r²SCAN+U+rVV10 run on tetragonal tricobalt tetraoxide (Co3O4) (I-4, no. 82) finished: average volume per atom = 13.0 Å³ per atom [experiment: Co3O4 (Fd-3m): volume 9.37 Å³/atom (diffraction)]
r2SCAN run on gadolinium orthoaluminate perovskite finished: ρ = 7.44 g cm⁻³, signed distance to the hull of all other phases (positive above) = -20 meV per atom, E_coh per atom = 6.81 eV per atom [experiment: density 7.44 g/cm³ (perovskite, from unit-cell volume)]
r²SCAN+rVV10 run on trigonal NiAl2S4 (P-3m1, no. 164) finished: largest site-resolved magnetic moment = 1.44 μ_B, magnetic polarization J = 0.17 T, energetic preference for ferromagnetism over the lowest-lying alternative ordering = 0.0 meV per magnetic atom
r2SCAN run on monoclinic Ir3AsS4 (Cc, no. 9) finished: modulus of elasticity in shear = 101 GPa, Young's modulus of elasticity = 255 GPa
r²SCAN+rVV10 run on rhombohedral BaHgS2 (R-3m, no. 166) finished: theoretical bandgap = 2.62 eV
r²SCAN+rVV10 run on PbCdSe2 (R-3m) (remark: the crystal is unstable) finished: energy release (−ΔE) on reactive uptake of O2 = 3.08 eV per molecule
r2SCAN run on orthorhombic copper aluminium ditelluride (CuAlTe2) (Pna2_1, no. 33) finished: ρ = 5.24 g cm⁻³, signed distance to the hull of all other phases (positive above) = 8 meV per atom, E_coh per atom = 3.42 eV per atom [experiment: CuAlTe2 (chalcopyrite, I-42d): density 5.47 g/cm³ (298 K)]
PBE run on tetragonal stannic selenide (SnSe2) (I4/mcm, no. 140) finished: ρ = 5.83 g cm⁻³, signed distance to the hull of all other phases (positive above) = 123 meV per atom, E_coh per atom = 3.02 eV per atom, total density of states (TDOS) at E_F = 0.06 per eV per atom [experiment: SnSe2 (P-3m1): cohesive energy 3.03 eV per atom (heats of formation); SnSe2 (trigonal, P-3m1): density 6.01 g/cm³]
r2SCAN run on rhombohedral BiMg4AlTe4 (R3m, no. 160) finished: magnetic moment = 0.00 μB/atom
r2SCAN run on orthorhombic NaTlZn2F6 (Pmc2_1, no. 26) finished: formation enthalpy = -2.53 eV per atom
r²SCAN+D4 run on rhombohedral BPH3F5 (R3m, no. 160) finished: ρ = 2.11 g cm⁻³
r²SCAN+rVV10 run on monoclinic NdSnSb3 (C2/m, no. 12) finished: average volume per atom = 28.9 Å³ per atom
r²SCAN+rVV10 run on Th3P4-type La3Te4 finished: average volume per atom = 32.2 Å³ per atom [experiment: volume 31.79 Å³/atom (diffraction)]
r2SCAN run on tetragonal PdTl4Pb3 (I4/m, no. 87) finished: magnetic moment = 0.00 μB/atom
G0W0@r²SCAN run on tetragonal WSeBr4 (I4, no. 79) finished: minimum direct G0W0 band gap (r2SCAN starting point) = 2.68 eV, G₀W₀/r²SCAN gap difference E_g(direct) − E_g(fundamental) = 0.12 eV
r²SCAN+rVV10 run on cubic Ba2CdPb (Fm-3m, no. 225) finished: average volume per atom = 37.7 Å³ per atom
r2SCAN run on Mn3SnBi2 (P63/mmc) finished: theoretical bandgap = 0.00 eV
r2SCAN run on hexagonal CaTh6Pt3 (P6_3mc, no. 186), spin polarisation off finished: average volume per atom = 28.8 Å³ per atom
r2SCAN run on orthorhombic Zr2Nb3Si4 (Pnma, no. 62) finished: formation enthalpy = -0.91 eV per atom
r²SCAN+U run on orthorhombic chromium orthoborate (CrBO3) (Pnma, no. 62) finished: magnetic moment = 0.00 μB/atom
r2SCAN run on BaSrHg2O4 (R-3m) finished: theoretical bandgap = 2.91 eV
r2SCAN run on hexagonal CrRu3 (P6_3/mmc, no. 194) finished: ρ = 11.00 g cm⁻³, signed distance to the hull of all other phases (positive above) = 41 meV per atom, E_coh per atom = 5.55 eV per atom, total density of states (TDOS) at E_F = 0.76 per eV per atom
r²SCAN+rVV10 run on RuTcI4Cl2 (C2/m) finished: formation enthalpy = -0.42 eV per atom
HSE06 run on tetragonal Na4SrSeI4 (I4/mmm, no. 139) finished: theoretical direct band gap = 3.78 eV